Calculated properties

| Compound | Symmetry | Case | expt. | Method | Atomic volume [Å3/atom] |
|---|---|---|---|---|---|
| rock-salt BaTe | Fm-3m | -0.75% biaxial strain in the (001) plane | unstrained BaTe (Fm-3m): volume = 42.62 Å³/atom (diffraction) | PBEsol | 41 |